First-principles data

orthorhombic PtNiSi$_{3}$ (Pnma)
functional: PBE
average volume per atom: 14.6 Å^3/atom

tetragonal MgZnO$_{2}$ (P$\bar{4}$m2)
functional: r²SCAN+D3(BJ)
average volume per atom: 11.7 Å^3/atom

monoclinic La$_{3}$Al$_{3}$N$_{2}$O$_{6}$ (Cm), uniaxial strain ε = +1.2% along [001]
functional: PBEsol
average volume per atom: 15.0 Å^3/atom

trigonal Hf$_{5}$S$_{2}$Se$_{8}$ (P$\bar{3}$m1)
functional: optB88-vdW
average volume per atom: 25.0 Å^3/atom

HfTiN2 (P4/mmm), at 2 GPa
functional: SCAN
average volume per atom: 10.5 Å^3/atom

rhombohedral Zr$_{4}$CN$_{3}$ (R$\bar{3}$m), (0001)-plane biaxial strain: +2.4%
functional: PET-OMat-S (machine-learned potential)
average volume per atom: 12.8 Å^3/atom

rhombohedral YSc$_{2}$In$_{2}$N$_{5}$ (R$\bar{3}$m), uniaxial strain ε = +2% along [1$\bar{1}$00]
functional: PBEsol
average volume per atom: 12.5 Å^3/atom

B1 indium monoselenide
functional: revPBE+D3(BJ)
average volume per atom: 24.5 Å^3/atom

monoclinic CaV$_{2}$O$_{6}$ (calcium metavanadate) (C2/m), at p = 1.5 GPa
functional: PBE
average volume per atom: 14.3 Å^3/atom

forsterite (magnesium orthosilicate), uniaxial strain ε = -1.6% along [100]
functional: SevenNet-0 (machine-learned potential)
average volume per atom: 10.6 Å^3/atom
observed: unstrained Mg2SiO4 (Pnma): volume = 10.34 Å³/atom (296 K, diffraction)

1T-chromium disulfide, uniaxial strain ε = +2.4% along [1$\bar{1}$00]
functional: rev-vdW-DF2
average volume per atom: 16.9 Å^3/atom

tetragonal WMoO$_{6}$ (P4cc)
functional: PBE
average volume per atom: 13.8 Å^3/atom

tetragonal tungsten disilicide, (001)-plane biaxial strain: -1.2%
functional: LAK
average volume per atom: 13.2 Å^3/atom
observed: unstrained WSi2 (I4/mmm): volume = 13.48 Å³/atom (diffraction)

tetragonal Ge$_{2}$ZrSiN$_{4}$ (I$\bar{4}$)
functional: PBE
average volume per atom: 14.6 Å^3/atom

rhombohedral SnTiC$_{2}$ (R$\bar{3}$m), at p = 3 GPa
functional: PBEsol
average volume per atom: 11.4 Å^3/atom

W2MoCrN4 (P-3m1), +0.75% uniaxial strain along [11-20]
functional: LDA
remark: doubtful
average volume per atom: 9.4 Å^3/atom